Within DFT (PBEsol), ordered Ga$_{0.5}$Al$_{1.5}$O$_3$ (R3) (ε_[11-20] = +1%, uniaxial) is found to have a computed band gap of 4.69 eV. When Ga0.5Al1.5O3 (alloy, R-3c) is measured, the band gap is 7.88 eV (film, XPS energy-loss onset).
Within PBE+D3(BJ), rock-salt indium(III) phosphide (Fm-3m) is found to have a volume of 20.6 Å³ per atom. In experiments on InP (F-43m), the volume is 25.03 Å³/atom (diffraction).
Eu2Mn2CoSi5 (Ibam) was studied in PBE+U, where its lattice constant a equals 9.804 Å, its lattice constant b equals 12.14 Å and its lattice constant c equals 5.568 Å.
Ca$_3$Pb (Pm-3m) was studied in AM05, where its mean Fermi velocity equals 2.453 10⁵ m/s.